PBEsol gives orthorhombic Ti3CSb (Cmcm) a calculated VBM–CBM gap of 0.00 eV. Experiment gives PbBr2 (Pnma) a band gap of 4.1 eV (8 K, two-photon excitation spectroscopy). optB86b-vdW predicts that cubic lead dibromide (Fm-3m) has a calculated VBM–CBM gap of 2.61 eV. r²SCAN predicts that tetragonal HoPd2Ge2 (I4/mmm) (remark: 4f levels left out) has a calculated VBM–CBM gap of 0.00 eV. HSE06 gives trigonal YTiSbO6 (P312) a calculated VBM–CBM gap of 4.72 eV. GW (G0W0@r2SCAN) predicts that rhombohedral ScAl2O3N (R3m) has a calculated VBM–CBM gap of 6.66 eV. HSE06 predicts that triclinic VH2BO5 (P-1) has a calculated VBM–CBM gap of 4.45 eV. r2SCAN+rVV10 predicts that Ca2HfS4 (Cmmm) has a calculated VBM–CBM gap of 2.03 eV. G0W0 with spin-orbit coupling gives tetragonal Ba2Zn3As2O2 (I4/mmm) a calculated VBM–CBM gap of 1.14 eV. HSE06 predicts that hexagonal KLiSe (P63/mmc) has a calculated VBM–CBM gap of 3.43 eV. Experimentally, Na2ZnSnS4 (I-4) has a band gap of 3.1 eV (tetragonal). GW (G0W0@r2SCAN) gives kesterite Na2ZnSnS4 a calculated VBM–CBM gap of 3.72 eV. G0W0 with spin-orbit coupling predicts that monoclinic Rb2SiTe3 (C2/m) has a calculated VBM–CBM gap of 2.35 eV. HSE06 gives trigonal RbK2LuV2O8 (P-3m1) a calculated VBM–CBM gap of 4.99 eV.